First-principles data

PBE0@PBE gives zinc-blende InP (F-43m) (-2.25% uniaxial strain along [001], other dimensions held) a calculated electronic band gap of 2.1 eV. Experimentally, unstrained InP (zincblende, F-43m) has a band gap of 1.42 eV.
hybrid DFT (HSE06) predicts that 2H-zinc sulfide has a calculated electronic band gap of 3.6 eV. Measurements on it find a band gap of 3.91 eV (2H, 2 K, gap at Gamma).
DFT-PBEsol predicts that B3 zinc oxide (at a pressure of 4 GPa) has a calculated electronic band gap of 0.6 eV. Measurements on ZnO (zinc blende, F-43m) at ambient pressure find a band gap of 3.27 eV.
GW (G0W0@PBE) predicts that Be4SeS3 (P-43m) has a calculated electronic band gap of 3.9 eV.